crystal, space group, case, theory, remark, average volume per atom [Å3/atom], experiment
ordered PbS0.75Te0.25, P-1, -, PET-OMAD-S (machine-learned potential), -, 27.5, -
HfMoN2, P-6m2, ε_biax = +1.2% in the (11-20) plane, PET-OMat-S (machine-learned potential), -, 11.2, -
CuNi6Al, P4/mmm, -, GGA-PBE, -, 11.2, -
SnSi6C7, R3m, pressure: 4 GPa, GFN1-xTB (tight binding), -, 11.3, -
BC8 elemental silicon, -, -, Tersoff (force field), -, 18.3, volume = 18.26 Å³/atom (diffraction)
NaMoO3, R-3c, ε_biax = +1% in the (0001) plane, GGA-PBEsol, -, 11.6, -
Sn5MgSe6, P4mm, -, rev-vdW-DF2, -, 27.4, -
Li6MnO4, P6_3mc, -, GGA-PBEsol, -, 9.3, -
Ti2HfCN2, C2/m, -, PET-MAD-S 1.6 (machine-learned potential), -, 10.5, -
ordered NiGe0.4Si0.6, P4/mmm, -, SevenNet-0 (machine-learned potential), doubtful: it relaxed to a cell whose proportions differ from the given one's by over 8%, 12.1, -
scandium orthoaluminate, R3c, under uniaxial strain of +3.6% in the [11-20] direction, GGA-PBE, -, 10.2, "unstrained ScAlO3 (Pnma): volume = 9.30 Å³/atom (283 K, diffraction)"
ordered AlP0.25As0.5Sb0.25, Amm2, -, GGA-PBE, -, 24.4, -